Computed values

1. theta-Al$_2$O$_3$, germanium substituting for aluminum (Ge$_\text{Al}$) (4-fold site), 1/24 substitution: LC-ωPBE (remark: doubtful) calculated widest gap near the Fermi level 7.082 eV; vs expt.: undoped Al2O3 (θ, C2/m): band gap 7.4 eV
2. HfGeSi2O8 (space group Immm), neutral Si vacancy, 48-atom cell: DD-RSH-CAM (remark: doubtful) calculated widest gap near the Fermi level 1.897 eV, net spin moment of the cell 4 μB
3. Zn4S2SeTe (space group P-4m2), As substituting for S, 1 in 8: DFT-HSE06 calculated widest gap near the Fermi level 1.835 eV, calculated gap between filled and empty levels 0.000 eV
4. Zn$_3$Mo$_2$O$_9$ (space group No. 11), gallium substituting for zinc (Ga$_\text{Zn}$) (site 3 of 3), 1/6 substitution: DFT-HSE06 calculated widest gap near the Fermi level 3.273 eV, calculated gap between filled and empty levels 0.448 eV, net spin moment of the cell 0.994 μB, largest spin moment on one atom 0.675 μB
5. w-BN: DD-r²SCANH calculated widest gap near the Fermi level 7.436 eV, calculated gap between filled and empty levels 7.436 eV; vs expt.: BN (hexagonal, P63/mmc): band gap 6.4 eV (approximate)
6. InSiTe$_3$ (space group No. 162): DD-r²SCANH calculated widest gap near the Fermi level 1.112 eV, calculated gap between filled and empty levels 1.112 eV
7. ScSb3Se6 (space group P1): rVV10 calculated widest gap near the Fermi level 0.330 eV, calculated gap between filled and empty levels 0.330 eV
8. CdI2-type SnSe$_2$: DFT-HSE06 calculated widest gap near the Fermi level 1.329 eV, calculated gap between filled and empty levels 1.329 eV; vs expt.: band gap 1.23 eV (piezoreflectance and absorption)
9. BaZnOS (space group No. 29), neutral sulfur self-interstitial (S$_\text{i}$), supercell of 32 atoms: SOGGA calculated widest gap near the Fermi level 1.858 eV, calculated gap between filled and empty levels 1.858 eV; vs expt.: undoped BaZnOS (Cmcm): optical gap 3.9 eV (give or take 0.3, at an unstated temperature, by diffuse-reflectance spectroscopy)
10. NaAgF$_4$ (space group No. 69), magnesium substituting for sodium (Mg$_\text{Na}$), 1/4 substitution: RS-DDH calculated widest gap near the Fermi level 3.310 eV, calculated gap between filled and empty levels 0.000 eV, net spin moment of the cell 1 μB, largest spin moment on one atom 0.360 μB
11. Tl$_6$SI$_4$ (space group No. 128), neutral iodine vacancy (V$_\text{I}$), supercell of 44 atoms: r²SCAN+rVV10 (remark: doubtful: a missing or small moment may come from starting with too little spin, or none) calculated widest gap near the Fermi level 1.515 eV, calculated gap between filled and empty levels 0.000 eV; vs expt.: undoped Tl6SI4 (P4/mnc): band gap 2.1 eV
12. GaAlAsSb (space group R3m), Mg substituting for Ga (next to 4 As), 1 in 8: DFT-HSE06 calculated widest gap near the Fermi level 0.811 eV, calculated gap between filled and empty levels 0.000 eV
13. Cd$_2$HgSe$_2$Te (space group No. 8): DFT-HSE06 calculated widest gap near the Fermi level 0.766 eV, calculated gap between filled and empty levels 0.766 eV
14. ZnGePAs (space group No. 9), tellurium substituting for phosphorus (Te$_\text{P}$), 1/8 substitution: optB88-vdW calculated widest gap near the Fermi level 0.514 eV, calculated gap between filled and empty levels 0.000 eV
15. SnSiGe2 (space group Amm2), neutral Ge-on-Sn antisite (next to 4 Ge), 32-atom cell: HSE12 calculated widest gap near the Fermi level 0.646 eV, calculated gap between filled and empty levels 0.646 eV
16. Cd$_3$ZnS$_4$ (space group No. 6), tellurium substituting for sulfur (Te$_\text{S}$) (site 1 of 8), 12.5% Te substitution: DFT-HSE06 calculated widest gap near the Fermi level 1.196 eV, calculated gap between filled and empty levels 1.196 eV